First-principles data

When the Ag-Mg compound Ag5Mg (space group R32) is calculated with r2SCAN meta-GGA, the softest optical mode frequency at q = 0 (negative if unstable) is 72.75 1/cm. When the Ru-Co-Ni-Al compound RuCoNiAl3 (space group P4mm) is calculated with MS-B86bl, the near-Fermi-level density of states (DOS, window half-width ≈ 0.2 eV) is 0.346 states/eV per atom. When the Zr-Cu-In compound Zr6CuIn (space group Pm-3) is calculated with DFT (PBEsol), the near-Fermi-level density of states (DOS, window half-width ≈ 0.2 eV) is 0.879 states/eV per atom, the G_VRH is 54.23 GPa, the Hill-averaged Young's modulus is 139.5 GPa, the C11 is 209.9 GPa, the C12 is 58.16 GPa and the C44 is 43.21 GPa. When In4GaP2Sb3 (space group R3m) (-2% biaxial strain in the (0001) plane) is calculated with HSE06 hybrid DFT, the volume is 29.1 Å³/atom. We ran HISS on YRu2Ge2 (yttrium ruthenium germanide) (space group I4/mmm) and found that its volume is 17.3 Å³/atom. Experimentally, YRu2Ge2 (I4/mmm) has a volume of 17.56 Å³/atom (diffraction). When AlPS4 (space group I-4) is calculated with HSE06+BSE, the electron–hole binding energy of the lowest direct excitonic state is 0.578 eV and the n(589 nm) with excitonic effects is 2.401. We ran mTASK on Rb3ScBr6 (space group R-3) and found that its theoretical E_gap is 4.93 eV. When Cs2NaRhF6 (cesium sodium rhodium fluoride) (space group Fm-3m) is calculated with DFT (PBEsol), the ΔE_f is -2.39 eV atom⁻¹. When KCaSb (potassium calcium antimonide) (space group P4/nmm) is calculated with WC, the photon energy at which the absorption coefficient reaches 10 μm⁻¹ is 2.006 eV, the R(589 nm) is 33.52 %, the optical constant n at 589 nm is 3.638, the extinction coefficient κ (λ = 589 nm) is 0.615, the optical constant n at 193 nm is 1.003 and the extinction coefficient κ (λ = 193 nm) is 1.306. We ran DFT (PBEsol) on PbBiO2I (space group I4mm) and found that its volume is 21.8 Å³/atom. We ran r2SCAN meta-GGA on Sr2ZnO3 (strontium zinc oxide) (space group Pnma) (-1% biaxial strain in the (100) plane) and found that its d_max from O to its first coordination shell is 2.013 Å and its out-of-plane strain normal to (100) is 0.878 %. When the Al-Sc-Zr compound AlSc2Zr (space group P4/mmm) is calculated with r2SCAN+SOC (remark: doubtful: it includes the strain energy of another functional's geometry), the ΔE_f is -0.26 eV atom⁻¹. We ran rVV10 on CdI2-type GeI2 (+1.5% biaxial strain in the (0001) plane, other dimensions held) and found that its strain energy E_s is 2.673 meV per atom and its mean biaxial stress (tension positive) is 0.755 GPa. When KH2N (space group P21/m) is calculated with r2SCAN meta-GGA, the volume is 13.0 Å³/atom. Experimentally, it has a volume of 13.86 Å³/atom (diffraction). We ran r2SCAN+D3(BJ) on PtNiTe4 (space group C2/m) and found that its average distance from the Te site to its 3 nearest neighbors is 2.641 Å. When Sr2Si3GeO10 (space group P-1) is calculated with rigid-ion Morse (force field), the compression modulus is 148 GPa. When the Li-Y-Pd-Sn compound LiYPdSn (space group F-43m) is calculated with r2SCAN meta-GGA, the direction-averaged hole mass m_h (harmonic mean) is 0.224 m_0. We ran r2SCAN meta-GGA on SnSi3O8 (space group P2/m) and found that its θ_D from elastic constants is 926.9 K. We ran PET-OMat-S (machine-learned potential) on AlB3N3As (space group Cm) and found that its ΔE_f is -0.52 eV atom⁻¹. We ran PET-OMat-S (machine-learned potential) on the Nb-Ag compound Nb8Ag (space group I4/mmm) (remark: without LO-TO splitting) and found that its maximum zone-center phonon frequency (no LO-TO splitting) is 210 1/cm. We ran DFT-LDA on BaSnS2 (barium tin sulfide) (space group P21/m) and found that its theoretical E_gap is 0.76 eV. Experimentally, BaSnS2 (monoclinic, P21/c) has a band gap of 2.4 eV. We ran optB88-vdW on LiAg2Al3O6 (lithium silver aluminum oxide) (space group C2/m) (remark: doubtful: it includes the strain energy of another functional's geometry) and found that its ΔE_f is -2.44 eV atom⁻¹. We ran sX-LDA on AlB2-type TiB2 (space group P6/mmm) and found that its near-Fermi-level density of states (DOS, window half-width ≈ 0.4 eV) is 0.119 states/eV per atom. When V4SnB2Se (space group P-6m2) (on the lattice of V4SnC2Se) is calculated with DFT (PBEsol), the phonon-limited basal-plane resistivity at room temperature is 22.21 μΩ·cm, the phonon-limited resistivity along the c axis at room temperature is 39.89 μΩ·cm, the dimensionless electron–phonon coupling λ_el-ph is 0.347 and the electronic MFP λ_e (T = 300 K) is 6.016 nm.